Formula	Space group	System	Functional	Remark	Result	experiment
Tl2PdF3Br	Amm2	-	rMGGAC	-	hole mass (harmonic mean over directions) 0.702 m_e	-
NbMn2Ga	Fm-3m	-	DFT (PBEsol)	-	volume 13 Å³ per atom	-
InAl5N6	P3m1	-2% biaxial strain in the (0001) plane	GLLB-SC	doubtful: the differences between the cells may be largely numerical noise or rounding	mean electron mass 0.50 electron masses	-
InGa3BAs5	R3m	at a pressure of 6 GPa	WC	-	density of states within about 0.2 eV of the Fermi level 0.029 states/eV per atom	-
NiPt	Amm2	-	CHGNet 0.3.0 (machine-learned potential)	-	volume 13 Å³ per atom	-
Ti5C4N	Immm	-	revTPSS	doubtful: it includes the strain energy of another functional's geometry	energy of formation -1.2 eV per atom	-
V3Se4	P-1	uniaxially strained by -0.75% along [001]	DFT (PBEsol)	-	volume 17 Å³ per atom	unstrained V3Se4 (C2/m): volume 18.24 Å³/atom (diffraction)
HfTa2VC3	R3m	(0001)-plane biaxial strain: -1%	DFT (PBEsol)	-	density of states within about 0.2 eV of the Fermi level 0.721 states/eV per atom; energy relative to the unstrained cell 3.272 meV/atom; mean in-plane stress, positive in tension -4.550 GPa	-
C12H8N2O4	P-1	at a pressure of 2 GPa	PBEsol+D3(BJ)	-	mean electron mass 0.91 electron masses	-
magnesium antimonate	P-31m	-	hybrid DFT (HSE06)	-	volume 12 Å³ per atom	MgSb2O6 (P42/mnm): volume 10.97 Å³/atom (diffraction)
TaRu5Al4	P4/mmm	-	DFT (r2SCAN)	-	volume 14 Å³ per atom	-
TlAgMnSnCl6	R3	-	hybrid DFT (HSE06)	-	net moment 0.5 μB per atom	-
chalcopyrite-type zinc germanium phosphide	-	+3% strain along [110], no Poisson relaxation	DFT (PBEsol)	-	energy relative to the unstrained cell 8.131 meV/atom; uniaxial stress, positive in tension 4.430 GPa	-
SrCuTiH6	F-43m	-	DFT (r2SCAN)	-	net moment 0.1 μB per atom	-
Ti3InN	Pm-3m	(001)-plane biaxial strain: +1%	DFT (r2SCAN)	-	density 6.163 g/cm³; mean distance to the nearest neighbour 2.256 Å; shortest distance from Ti to its first shell of neighbours 2.051 Å; longest distance from Ti to its first shell of neighbours 2.115 Å; strain normal to the (001) plane -2.032 %	unstrained Ti3InN (cubic, Pm-3m): density 6.15 g/cm³ (X-ray density)
Cr5Ir	P4/mmm	(100) plane strained biaxially by -3%, remaining dimensions unchanged	GAM	doubtful	density of states within about 0.2 eV of the Fermi level 0.865 states/eV per atom; spin polarisation near the Fermi level 74.50 %; largest spin moment on one atom 2.238 μB	-
C22H15Br2O6P	P1	-	rVV10	-	volume 11 Å³ per atom	-
cubic perovskite lead hafnate	-	-	SevenNet-0 (machine-learned potential)	-	volume 14 Å³ per atom	PbHfO3 (Pbam): volume 14.12 Å³/atom (diffraction)
BeZn3TeS3	R3m	ordering with Cm symmetry, 50% of pairs unlike	PET-MAD-S 1.6 (machine-learned potential)	-	volume 20 Å³ per atom	-
Hf3Ir5	Pbam	-	vdW-DF-cx	doubtful: the average over energy may be far from the value at the Fermi level itself, and can even change the other way	density of states within about 0.4 eV of the Fermi level 0.431 states/eV per atom	-
Zr2TiBi	Cmcm	-	PET-MAD-S 1.6 (machine-learned potential)	doubtful: it relaxed to a cell whose proportions differ from the given one's by over 8%	energy of formation -0.2 eV per atom	-
C52H62Si2	P-1	at 1.5 GPa	r²SCAN+D3(BJ)	without LO-TO splitting	top optical phonon 3256 cm⁻¹	-
CrPt12Zn3	P4/mmm	(001)-plane biaxial strain: -1%	PET-OMat-S (machine-learned potential)	-	energy relative to the unstrained cell 1.850 meV/atom; mean in-plane stress, positive in tension -2.083 GPa	-
InSbGeTe4	-	free-standing 2D crystal	vdW-DF	-	computed band gap 0.5 eV	-